Simulation summary

Formula, Symmetry, Case, experiment, Theory, Remark, Theoretical band gap [eV]
C6H16ClIN2Zn, C2/c, -, -, HSEsol, -, 5.82
Na₂CAs₂, I4/mmm, -, -, SCAN0, -, 2.19
Na3VSe4, Imm2, on the lattice of Ag3VSe4, -, BEEF-vdW, doubtful: so small a gap may close between the k-points, 0.04
ordered PbSe₀.₅Te₀.₅, Fd3̄m, -, "PbSe0.5Te0.5 (alloy, Fm-3m): band gap = 0.3 eV (300 K, optical gap)", GW (G0W0@r2SCAN), -, 1.00
GaCuZn₂Se₄, Pmm2, -, -, LDA, -, 0.00
BiInZn₃Se₆, R3, -, -, HSE06, -, 1.95
SrIn6Zn4, P-6m2, -, -, HSE06, -, 0.00
SnGe₂C₄Si, Ama2, -, -, GFN1-xTB (tight binding), -, 2.33
NiCo6Ge, P-6m2, +1.5% biaxial strain in the (0001) plane, -, HSE06, -, 0.00
AgFe₄Hf, F4̄3m, -, -, r²SCAN, -, 0.00
delafossite copper scandium oxide, R3̄m, -, "optical gap = 3.88 eV (3-layer polytype, powder, UV-vis absorption spectra)", evGW@r2SCAN, -, 4.23
Cu₅Ag₂, I4/mmm, initial structure: I4/mmm, -, HSE06, -, 0.00
Sn₄Pt, Ccce, "uniaxial ε_[100] = +1%, ε⊥ = 0", "unstrained Sn4Pt (orthorhombic Sn4Pt type, Ccce): band gap = 0 eV (metallic, no gap)", HSE12, -, 0.00
VHfSb, I4/mmm, -, -, MS0, -, 0.00
MoW₂ZrSe₃S₅, Pm, -, -, r2SCAN+D3(BJ), -, 0.00
NiCo₃Zr₂, R3̄m, "(101̄0) biaxial strain, ε = -0.75%", -, GGA-PBEsol, -, 0.00
Mo₂TaS₅Te, P3m1, -, -, vdW-DF2, -, 0.00
Mg3Pb4S3Se4, R3m, +2.25% shear strain between [11-20] and [0001], -, r²SCAN, -, 0.54
As₃SeS₂Cl₃, P1, "P1 chemical order, 33% hetero-pairs", -, HISS, -, 0.55
Ni₂CoRuSi₈, R3̄m, at p = 12 GPa, -, HSE06, -, 0.00
carbon dioxide phase III, -, "(010) biaxial strain, ε = +0.75%", -, HSE06+D3, -, 8.33
Ag₂LiSbSe₄, P4̄2m, -, -, DD-r2SCANH, -, 2.11
SnAu₅Sb, P4/mmm, -, -, LDA, -, 0.00
FeRh6Pd, Pmm2, -, -, optB88-vdW, not the ground state, 0.00
Sc₃As₂Se, P6₃/mmc, at the lattice parameters of Sc₃As₂Te, -, WC, -, 0.00
Pb₅STe₂Se₂, Imm2, +1% uniaxial strain parallel to [010], -, r²SCAN, -, 0.69
SrLaAgS2Se, Cmcm, -, -, evGW@r2SCAN, -, 3.34
h-BN, P63/mmc, "+1.5% uniaxial strain along [1-100], other dimensions held", "unstrained BN (hexagonal, P63/mmc): band gap = 5.95 eV", LDA (VWN), -, 3.30
Gd₃Te₂F₄, I4/mmm, -, -, HSE06, -, 0.00
AlGa₂N₂P, P3m1, -, -, r²SCAN, -, 0.00
Ag₄SrSb₄, I4/m, -, -, HSEsol, -, 0.00
CuOF, C2/m, at the lattice parameters of AgOF, -, HISS, -, 0.32